DFT results

Crystal, Symmetry, System, Method, Remark, Result, experiment
Al3 Ni1 Zr2, "R3̄m, #166", constrained to the Zr₂Fe₃Ni lattice, r²SCAN, -, DOS near EF (about ±0.2 eV) 0.811 states/eV per atom, -
Pb2 S1 Te3 Zn2, "R3m, #160", -, r²SCAN, -, cell volume per atom 34 Å3/atom, -
Al4 Sb2 Se1 Sn1, "I4̄2m, #121", constrained to the Ga₄SnSb₂Se lattice, GGA-PBEsol, -, "computed direct gap Eg,dir 0.901 eV", -
H1 Mg1 Ra1 Sb1, "P3m1, #156", constrained to the RaMgAsH lattice, r²SCAN, -, Debye temperature (elastic) 251.7 K, -
Cl6 Li2 Re1, "P3̄1m, #162", -, rVV10, not the ground state, lowest ω_opt(Γ) (< 0 if imaginary) 86.43 cm-1, -
Cu6 Rh1, "Fmmm, #69", -, MACE-MPA-0 (machine-learned potential), -, lowest ω_opt(Γ) (< 0 if imaginary) -68.41 cm-1, -
ZrSeTe, I212121, -, HSE, -, mass density 4.253 g/cc; avg. NN distance rNN 2.603 Å; unit cell dimension a 6.329 Å; b lattice parameter 6.471 Å; unit-cell edge length c 11.36 Å; avg. NN distance at the Zr site (4 neighbors) 2.640 Å, -
Cr3FeCo4, P21/m, -, PET-OMat-S (machine-learned potential), -, bulk modulus K 201 GPa, -
TaTi2W3Al2, C2, -, optB88-vdW, -, enthalpy of formation -0.1 eV atom⁻¹, -
nickel disulphide, "P6₃mc, #186", under uniaxial strain of -1.2% in the [112̄0] direction, rVV10, -, cell volume per atom 17 Å3/atom, "unstrained NiS2 (Pa-3): volume = 15.24 Å³/atom (135 K, diffraction)"
Al5 As2 In1 N1 P3, "Pm, #6", -, SCAN0, -, "computed direct gap Eg,dir 1.504 eV", -
Eu1 In2 Ni2, "C2/m, #12", -, PBEsol+SOC, -, DOS near EF (about ±0.2 eV) 1.376 states/eV per atom; highest spin magnetic moment among all atomic sites 6.448 Bohr magnetons; largest absolute orbital contribution to an atom's magnetic moment 0.467 Bohr magnetons, -